We ran DFT-LDA on ZnPbTe2 (R-3m) (P = 4 GPa) and found that its volume per atom is 25.8 Å3/atom.
We ran MACE-MPA-0+D3(BJ) (machine-learned potential) on GaInZn3O6 (R3m) (+1.2% biaxial strain parallel to (0001)) and found that its volume per atom is 12.2 Å3/atom.
We ran DFT (PBEsol) on GaAlIn2O6 (Cm) (+1.6% biaxial strain parallel to (001)) and found that its volume per atom is 11.7 Å3/atom.
We ran DFT (PBEsol) on CaMg2Bi2 (P-3m1) (+0.5% uniaxial strain along [1-100]) and found that its volume per atom is 29.5 Å3/atom. In experiments on unstrained CaMg2Bi2 (P-3m1), the volume is 29.57 Å³/atom (173 K, diffraction).
We ran DFT (PBEsol) on ZnS3 (P-4m2) and found that its volume per atom is 17.3 Å3/atom.
We ran PET-OMat-S (machine-learned potential) on SnPb4S2Te3 (C2/m) (-1% biaxial strain parallel to (001)) and found that its volume per atom is 31.2 Å3/atom.
We ran DFT (PBE) on Lu2GaAlO6 (Cm) and found that its volume per atom is 12.5 Å3/atom.
We ran DFT (PBEsol) on AlGaInAs3 (Cm) (uniaxial [001] strain of -0.5%) and found that its volume per atom is 24.4 Å3/atom.
We ran DFT (PBEsol) on cubic vanadium carbide and found that its volume per atom is 8.7 Å3/atom. Measurements on it find a volume of 9.14 Å³/atom (diffraction).
When Cr2ScSi2 (P2/c) is calculated with DFT (PBE), the volume per atom is 14.3 Å3/atom.
When ordered Sn0.5Ge0.5 (Fm-3m) is calculated with PW91, the volume per atom is 24.5 Å3/atom.
We ran DFT (PBE) on ordered Si2.5Ge0.5N4 (Pm) and found that its volume per atom is 10.9 Å3/atom.
When Na3SbS4 (I-43m) (-2% uniaxial strain along [111]) is calculated with DFT (PBEsol), the volume per atom is 22.3 Å3/atom. Experiment gives unstrained Na3SbS4 (P-421c) a volume of 23.39 Å³/atom (diffraction).
When TaSiC2 (R3m) is calculated with DFT (PBE), the volume per atom is 12.4 Å3/atom.
When Ru3NbZr2Si3 (Amm2) (uniaxial [010] strain of -1%) is calculated with PET-OMAD-S (machine-learned potential), the volume per atom is 15.1 Å3/atom.
We ran r2SCAN meta-GGA on Cd4SSe2Te (P3m1) (+0.5% biaxial strain in the (0001) plane) and found that its volume per atom is 29.7 Å3/atom.
When GaInAsSb (Pmm2) (+1.2% biaxial strain parallel to (001)) is calculated with DFT (PBE), the volume per atom is 30.2 Å3/atom.
When In3Al3PAs5 (P3m1) (-1.5% biaxial strain in the (0001) plane) is calculated with PET-OMAD-S (machine-learned potential), the volume per atom is 24.5 Å3/atom.
When FeCuC (Fdd2) is calculated with DFT (PBE), the volume per atom is 9.4 Å3/atom.
We ran DFT (PBE) on Dion–Jacobson layered perovskite Nb2LaCsO7 (uniaxial [100] strain of -1%) and found that its volume per atom is 16.0 Å3/atom. Experimentally, unstrained Nb2LaCsO7 (P4/mmm) has a volume of 15.49 Å³/atom (296 K, diffraction).
When V2Ti (Fd-3m) is calculated with r2SCAN meta-GGA, the volume per atom is 14.9 Å3/atom.
We ran DFT (PBE) on delafossite CoPdO2 and found that its volume per atom is 10.6 Å3/atom.
We ran PET-OMat-S (machine-learned potential) on hafnium silicate (Cmmm) and found that its volume per atom is 10.3 Å3/atom. In the lab, HfSiO4 (I41/amd) shows a volume of 10.73 Å³/atom (diffraction).
When CoFeTaSc (P4mm) is calculated with PET-OMat-S (machine-learned potential), the volume per atom is 14.9 Å3/atom.
We ran EAM (force field) on tantalum (Fm-3m) and found that its volume per atom is 17.7 Å3/atom. In experiments on Ta (P-421m), the volume is 18.41 Å³/atom (diffraction).
We ran DFT (PBE) on Sr2ZrRuO6 (C2/m) and found that its volume per atom is 13.3 Å3/atom.
We ran PET-MAD-S 1.6 (machine-learned potential) on Hf5Zr5Pt6 (Amm2) (+1.5% biaxial strain in the (001) plane) and found that its volume per atom is 19.8 Å3/atom.
We ran DFT-LDA on ZrCe2S6 (P-3m1) and found that its volume per atom is 21.1 Å3/atom.
We ran DFT (PBEsol) on inverse Heusler NiFe2Si (P = 20 GPa) and found that its volume per atom is 10.0 Å3/atom.
When β-gallium nitride (P = 4 GPa) is calculated with DFT (PBE), the volume per atom is 11.6 Å3/atom. Experimentally, GaN (P63mc) at ambient pressure has a volume of 11.52 Å³/atom (diffraction).
When InScY2N4 (I4/mmm) (-2% biaxial strain parallel to (110)) is calculated with PET-OMAD-S+D3(BJ) (machine-learned potential), the volume per atom is 12.5 Å3/atom.
We ran SevenNet-l3i5 (machine-learned potential) on MnGe4Se2Te3 (I4mm) (-1% uniaxial strain along [001]) and found that its volume per atom is 25.0 Å3/atom.